* Ba$_2$Cu$_2$PBiO (Cm): r2SCAN theoretical band gap E$_g$ 0.00 eV
* Al$_4$NbC$_5$ (I4/m): PBEsol theoretical band gap E$_g$ 0.00 eV
* TiNbAl$_6$ (Cmme), under an applied pressure of 2 GPa: r2SCAN theoretical band gap E$_g$ 0.00 eV
* Cd$_7$HgSe$_7$Te (P3m1): LAK theoretical band gap E$_g$ 0.35 eV
* CmCl$_3$ (P6$_3$/m), under +2.4% shear between [11-20] and [1-100]: r²SCANh theoretical band gap E$_g$ 5.31 eV
* Zn$_3$Se$_2$Te (I-4m2): PBE0-1/3 theoretical band gap E$_g$ 3.20 eV
* CrAsSe$_4$ (C2/m), 120° spin-spiral state: HSE06 theoretical band gap E$_g$ 0.00 eV
* Ba$_2$TlO$_3$F (P4/nmm), with the lattice vectors of Ba$_2$InO$_3$F: LAK theoretical band gap E$_g$ 0.84 eV
* Nb$_2$Co$_4$Al$_3$ (P-3m1): HSE06 theoretical band gap E$_g$ 0.00 eV
* rhombohedral perovskite LaNiO$_3$, -1.2% uniaxial deformation along [1-100]: PBEsol+DMFT theoretical band gap E$_g$ 0.00 eV; vs lab value: unstrained LaNiO3 (R-3c): band gap = 0 eV (a metal, no gap)
* Zr$_4$V$_5$ (I4/mmm), ferromagnetic (001) planes stacked antiferromagnetically: HSEsol theoretical band gap E$_g$ 0.00 eV
* NbGeC$_2$ (P3m1), with the lattice vectors of NbSiC$_2$: TPSS theoretical band gap E$_g$ 0.00 eV
* famatinite-type In$_3$GaAs$_4$, +3% strain along the [001] axis, no transverse cell relaxation: PBEsol theoretical band gap E$_g$ 0.00 eV; vs lab value: unstrained In0.75Ga0.25As (alloy, F-43m): band gap = 0.57 eV (12 K, band-to-band photoluminescence peak)
* InGaAl6As8 (Cm): r²SCAN0 theoretical band gap E$_g$ 2.82 eV
* Ba$_6$ScPbO$_2$ (I4/mmm): WC theoretical band gap E$_g$ 0.00 eV
* Li$_2$RaGeSe$_4$ (I-42m), -1.6% uniaxial deformation along [100]: DD-r²SCANH theoretical band gap E$_g$ 2.94 eV
* In$_7$Te (Fm-3m), +1.5% uniaxial deformation along [110]: PBEsol theoretical band gap E$_g$ 0.00 eV
* Ti$_5$Mo$_4$Ru (P4/mmm): PBEsol theoretical band gap E$_g$ 0.00 eV
* InSn2 (I4/mmm): vdW-DF3-opt1 theoretical band gap E$_g$ 0.00 eV
* tetragonal potassium metaniobate: DD-RSH-CAM theoretical band gap E$_g$ 3.80 eV
* SrLa$_2$SnO$_6$ (R3): r2SCAN theoretical band gap E$_g$ 4.13 eV
* CH$_6$N$_4$O$_4$ (P2$_1$/c), under an applied pressure of 8 GPa: DD-r²SCANH (remark: doubtful: the step to a band edge, which was taken from another method's bands, may not hold here) theoretical band gap E$_g$ 4.68 eV
* FePd2Zn (I4/mmm), spins 90° spiral: HSE06 theoretical band gap E$_g$ 0.00 eV
* CuGeSiP$_3$ (Cm), ε$_{biax}$ = -0.75% in the (100) plane: HSE06 theoretical band gap E$_g$ 0.00 eV
* Rb$_2$AgBiF$_6$ (Fm-3m): DD-r²SCANH theoretical band gap E$_g$ 6.16 eV
* ZrMoS$_4$ (C2/m): r²SCAN+rVV10 theoretical band gap E$_g$ 0.00 eV
* Nb3Ni2 (P63/mmc), +3.38% shear strain between [11-20] and [0001]: r²SCAN+rVV10 theoretical band gap E$_g$ 0.00 eV
* TiNbCu$_4$Al$_2$ (P4/mmm): PBEsol theoretical band gap E$_g$ 0.00 eV
* Co$_5$Al (P4/mmm): LDA (VWN) theoretical band gap E$_g$ 0.00 eV
* Sn2SeTe (P4/mmm): r2SCAN theoretical band gap E$_g$ 0.00 eV
* Ba$_3$SnO$_5$ (P-43m): HSE06 theoretical band gap E$_g$ 2.63 eV
* Y$_3$Hg$_4$Al$_2$ (C2/m), with the lattice vectors of Y$_3$Zn$_4$Al$_2$: HSE06 theoretical band gap E$_g$ 0.00 eV